Experimentally, MgS (Fm-3m) at ambient pressure has a volume of 17.61 Å³/atom (diffraction). Calculations on rock-salt MgS [Fm-3m] (at 15 GPa) with DFT (PBE) yield a cell volume per atom of 15 Å^3/atom.
Measurements on CdTe (F-43m) find a volume of 34.01 Å³/atom (diffraction). Calculations on cubic cadmium(II) telluride with r2SCAN meta-GGA yield a cell volume per atom of 35 Å^3/atom.
Calculations on ordered Zr<sub>0.25</sub>Hf<sub>0.75</sub>C [Pmmm] with r2SCAN meta-GGA yield a cell volume per atom of 13 Å^3/atom.
In the lab, unstrained GeTe (Fm-3m) shows a volume of 27.16 Å³/atom (diffraction). With DFT (PBE), we obtain for α-germanium(II) telluride [R3m] (-1% (0001) biaxial strain) a cell volume per atom of 28 Å^3/atom.
Experimentally, unstrained ZrB2 (P6/mmm) has a volume of 10.18 Å³/atom (diffraction). Calculations on AlB2-type zirconium boride (uniaxial [11-20] strain of -0.8%) with DFT (PBEsol) yield a cell volume per atom of 10 Å^3/atom.
Experimentally, SrGaSiH (P3m1) has a volume of 19.00 Å³/atom (diffraction). With DFT-LDA, we obtain for SrGaSiH [P3m1] a cell volume per atom of 17 Å^3/atom.
In experiments on NaYS2 (R-3m) at ambient pressure, the volume is 22.49 Å³/atom (302 K, diffraction). With PET-OMAD-S (machine-learned potential), we obtain for NaYS2 [R-3m] (at 0.5 GPa) a cell volume per atom of 22 Å^3/atom.
When YAs (Fm-3m) is measured, the volume is 24.21 Å³/atom (diffraction). Calculations on rock-salt yttrium monoarsenide [Fm-3m] with r2SCAN meta-GGA yield a cell volume per atom of 25 Å^3/atom.
Experiment gives NaNCO (R3m) at ambient pressure a volume of 13.93 Å³/atom (diffraction). With PET-OMat-S (machine-learned potential), we obtain for NaNCO [R3m] (at 8 GPa) a cell volume per atom of 12 Å^3/atom.
With DFT (PBEsol), we obtain for PtCoO<sub>2</sub> [R-3m] (+3% (0001) biaxial strain) a cell volume per atom of 11 Å^3/atom.
When MgTiO3 (R-3) at ambient pressure is measured, the volume is 10.25 Å³/atom (diffraction). Calculations on geikielite (MgTiO3) [R-3] (at 7.5 GPa) with PET-OMAD-S (machine-learned potential) yield a cell volume per atom of 10 Å^3/atom.
With PET-OMat-S (machine-learned potential), we obtain for LaAl2Ga2 [P-3m1] a cell volume per atom of 23 Å^3/atom.
In the lab, LaTe (Fm-3m) shows a volume of 32.91 Å³/atom (diffraction). With DFT-LDA, we obtain for B1 lanthanum monotelluride a cell volume per atom of 32 Å^3/atom.
Experimentally, CaMg2Sb2 (P-3m1) has a volume of 28.51 Å³/atom (diffraction). With DFT-LDA, we obtain for CaMg<sub>2</sub>Sb<sub>2</sub> [P-3m1] a cell volume per atom of 27 Å^3/atom.
Experiment gives unstrained Li2Se (Fm-3m) a volume of 18.05 Å³/atom (diffraction). With PBE+D3(BJ), we obtain for antifluorite dilithium selenide (-2% (111) biaxial strain) a cell volume per atom of 16 Å^3/atom.
Measurements on unstrained Cu (Fm-3m) find a volume of 11.81 Å³/atom (diffraction). Calculations on fcc copper (uniaxial [111] strain of +3%) with r2SCAN meta-GGA yield a cell volume per atom of 12 Å^3/atom.
Calculations on Sn2GeSi [P-4m2] (+2.4% biaxial strain in the (001) plane) with DFT (PBE) yield a cell volume per atom of 30 Å^3/atom.
Experimentally, InN (P63mc) has a volume of 15.39 Å³/atom (diffraction). Calculations on B1 indium mononitride with MACE-MPA-0 (machine-learned potential) yield a cell volume per atom of 13 Å^3/atom.
In experiments on MgBe2N2 (P-3m1) at ambient pressure, the volume is 7.70 Å³/atom (diffraction). Calculations on MgBe2N2 [P-3m1] (at 3 GPa) with PET-MAD-S 1.6 (machine-learned potential) yield a cell volume per atom of 7 Å^3/atom.
Measurements on CsCl (Fm-3m) find a volume of 43.24 Å³/atom (diffraction). With DFT-LDA, we obtain for rock-salt CsCl [Fm-3m] a cell volume per atom of 38 Å^3/atom.
With BLYP, we obtain for ordered Si<sub>0.5</sub>Ge<sub>0.5</sub> [P-6m2] (-3.6% (10-10) biaxial strain) a cell volume per atom of 22 Å^3/atom.
Calculations on CoRhAl<sub>3</sub> [P3m1] with r2SCAN meta-GGA yield a cell volume per atom of 14 Å^3/atom.
With DFT (PBE), we obtain for FeAg [P4/mmm] a cell volume per atom of 15 Å^3/atom.
Measurements on LaAg (Pm-3m) find a volume of 26.58 Å³/atom (diffraction). Calculations on LaAg [Pm-3m] with DFT (PBEsol) yield a cell volume per atom of 26 Å^3/atom.
Calculations on BeZnSeTe [P3m1] (+0.75% (0001) biaxial strain) with PET-MAD-S 1.6 (machine-learned potential) yield a cell volume per atom of 23 Å^3/atom.
Experiment gives Sn (I41/amd) a volume of 27.05 Å³/atom (diffraction). Calculations on body-centered cubic elemental tin with rSCAN yield a cell volume per atom of 27 Å^3/atom.
With PET-OMAD-S (machine-learned potential), we obtain for SrSb [P-62m] a cell volume per atom of 36 Å^3/atom.
Calculations on NbP (niobium monophosphide) [I4<sub>1</sub>md] (under an applied pressure of 6 GPa) with DFT (PBEsol) yield a cell volume per atom of 15 Å^3/atom.
With DFT (PBEsol), we obtain for InBP<sub>2</sub> [P-4m2] a cell volume per atom of 18 Å^3/atom.
When ZrAg (P4/nmm) is measured, the volume is 19.85 Å³/atom (diffraction). With EAM (force field), we obtain for B11 ZrAg (remark: doubtful: it relaxed to a cell whose proportions differ from the given one's by over 8%) a cell volume per atom of 20 Å^3/atom.
Calculations on L12 scandium trialuminide with DFT-LDA yield a cell volume per atom of 16 Å^3/atom.
In experiments on YPt3 (Pm-3m), the volume is 16.84 Å³/atom (diffraction). With PET-MAD-S 1.6 (machine-learned potential), we obtain for L12 YPt<sub>3</sub> a cell volume per atom of 17 Å^3/atom.